First-principles data

Task: estimate the PBEsol result for orthorhombic CaCl2 (Pnnm) (+2% biaxial strain parallel to (100)) (remark: without LO-TO splitting).
Answer: highest zone-center phonon 243 cm-1

Q: What does PBE give for Sr4As3 (I-43d) (remark: without LO-TO splitting)?
A: The highest zone-center phonon is 146 cm-1.

Q: What does PBE give for CaF2 (Fm-3m) (remark: without LO-TO splitting)?
A: The highest zone-center phonon is 307 cm-1.
In experiments on it, the highest zone-centre phonon is 320 cm⁻¹ (fluorite, Raman spectroscopy).

Q: What does PBE give for Zn2PtPd (P4/mmm) (remark: without LO-TO splitting)?
A: The highest zone-center phonon is 189 cm-1.